First-principles data

Ag3BiS4 [I-42m, No. 121]; TM; D(E) averaged from about 0.2 eV below to about 0.2 eV above E_F: 0.483 states/eV per atom
In3Se2S2 [C2/m, No. 12], -3% biaxial strain in the (001) plane; r²SCAN; calculated electronic band gap: 0.00 eV
Cd4GeS5 [I4/mmm]; GGA-PBEsol; VRH Poisson's ratio: 0.296; polycrystalline longitudinal sound velocity: 4.788 km/s; transverse wave speed c_T in a polycrystalline solid: 2.577 km/s; elastic Debye temperature θ_D: 318.1 K
Be2Si2AsP3 [C2]; r²SCAN; crystal density: 2.917 g cm⁻³; nearest-neighbor distance averaged over all atoms: 2.203 Å; a-axis length: 11.52 Å; lattice parameter b: 5.167 Å; lattice parameter c: 5.173 Å; interaxial angle β in the conventional cell: 116.5 deg
Sr4BaS5 [I4/mmm]; HSE; calculated electronic band gap: 3.30 eV
rhombohedral molybdenum disulphide; optPBE-vdW (remark: without LO-TO splitting); highest phonon wavenumber at q = 0 (without LO–TO splitting): 448 cm-1; vs measured: MoS2 (P63/mmc): highest zone-centre phonon 470 cm⁻¹ (300 K, infrared reflectivity)
titanium ditelluride [P63mc, No. 186]; DFT-LDA; frequency of the lowest Γ-point optical mode (negative values denote imaginary frequencies): 22.21 cm-1
yttrium hafnate [C2/m, No. 12]; BLYP; atomic volume: 17.1 Å³/atom
Ga4AsP2Sb [I-4, No. 82]; r²SCAN0 (remark: doubtful: it includes the strain energy of another functional's geometry); mixing enthalpy with respect to I-42m Ga4P3Sb and I-42m Ga4As3Sb: -3.041 meV per atom
Ca2Fe4B4ON [Cmmm, No. 65]; PBEsol+SOC; net magnetic moment μ: 0.41 Bohr magnetons per atom
Ba3LaC4 [I4/mmm, No. 139]; r²SCAN; atomic volume: 23.4 Å³/atom
Gd3ZrO [P-4m2, No. 115]; GGA-PBEsol; a-axis length: 4.798 Å; lattice parameter c: 4.792 Å; crystal density: 8.717 g cm⁻³; nearest-neighbor distance averaged over all atoms: 2.595 Å